Simulation summary

Formula	Space group	Case	Functional	Remark	Result	experimental value
Al3As6Ga2In	Pm	-	PBE0@PBE	-	calculated lowest direct band-gap energy E_dir 2.482 eV	-
HfO6Pb2Zr	Pmm2	-2% isotropic strain within the (001) plane	HSE06@PBE	-	calculated E_g 3.22 eV	-
GeO6Si2	C2	-2.25% isotropic strain within the (100) plane	vdW-DF-cx	-	calculated E_g 4.32 eV	-
rock-salt GeC	Fm-3m	-	DFT-LDA	-	mean atomic volume 9.9 Å3/atom	-
GeSb4SnTe8	-	2D sheet, uniaxial strain ε_yy = +0.8%, y in-plane and ⊥ shortest lattice vector	GGA-PBE	-	lateral strain ε_lat (in-plane) -0.206 %	-
rock-salt HNa	-	uniaxially strained by -2.4% along [001]	HSE06@PBE	-	calculated lowest direct band-gap energy E_dir 5.852 eV	-
AlLa2MnO6	P4/mmm	P = 12 GPa	HSE	-	calculated E_g 0.00 eV	-
AsCaMn2P	P3m1	P = 4 GPa	DFT-LDA	-	mean atomic volume 16.2 Å3/atom	-
Ni2AuSn	Cmcm	+2.4% uniaxial strain along [100], other dimensions held	GGA-PBEsol	-	mean NN distance 2.602 Å; shortest bond length from Sn to its first coordination sphere 2.592 Å; longest center-to-vertex distance in the Sn coordination polyhedron 3.121 Å	-
N2SeTi2	Cmc21	-	SevenNet-l3i5+D3(BJ) (machine-learned potential)	-	lowest optical phonon frequency at Γ (imaginary shown as negative) 38.94 cm^-1	-
Ba3O9SnTi2	Cmmm	-	r²SCAN	doubtful	harmonic average of the effective mass of holes over crystal directions 1.292 m₀	-
MoO6W	Imma	applied [010]–[001] shear of +1.8%	r²SCAN	-	mean NN distance 1.812 Å; shortest bond length from Mo to its first coordination sphere 1.719 Å; longest center-to-vertex distance in the Mo coordination polyhedron 1.897 Å	-
Sn3GeS4	Cm	-	HSE06@PBE	-	calculated lowest direct band-gap energy E_dir 1.501 eV	Ge0.25Sn0.75S (Pnma): smallest direct gap = 1.31 eV (nanostructure, diffuse reflectance)
HgMg5O6	Cmmm	P = 5 GPa	r²SCAN	doubtful	calculated E_g 0.00 eV	-
AlCl2P2Ta	P2/m	-	WC	doubtful	density of states N(E) averaged over approximately E_F ± 0.2 eV 0.485 states/eV per atom	-
Hf2N4TiZr	P2/m	-2% isotropic strain within the (001) plane	GGA-PBEsol	-	longest center-to-vertex distance in the Hf coordination polyhedron 2.243 Å; ε_⊥ (normal to the (001) plane) 1.753 %	-